| crystal | space group | method | volume [Å^3/atom] | expt. |
|---|---|---|---|---|
| Pd$_5$Ta | P2/m, #10 | TM | 15 | - |
| CuGe$_2$RuSr | I$\bar{4}$m2, #119 | DFT-r2SCAN | 19 | - |
| thortveitite-type dicobalt diphosphate | - | r²SCAN+rVV10 | 11 | volume 11.36 Å³/atom (298 K, diffraction) |
| wolframite-type scandium orthotantalate | - | SOGGA | 12 | - |
| Br$_2$CdCl$_2$Rb$_2$ | I4/mmm, #139 | DFT-HSE06 | 34 | - |
| CoGe$_2$RuSr | I$\bar{4}$m2, #119 | DFT-r2SCAN | 18 | - |
| Si$_2$TiZr | Pmc2$_1$, #26 | DFT-PBEsol | 16 | - |
| MgZn2S3 | P3m1 | DFT-PBEsol | 20 | - |
| Co$_4$Ge$_2$Mn$_3$ | P$\bar{3}$m1, #164 | DFT-PBEsol | 11 | - |
| HfMo$_4$Zr | F$\bar{4}$3m, #216 | DFT-r2SCAN | 18 | - |
| Nb$_3$W$_5$ | P$\bar{4}$m2, #115 | DFT-HSE06 | 17 | - |
| Zr2MoAu | Fm-3m | r²SCAN+SOC | 19 | - |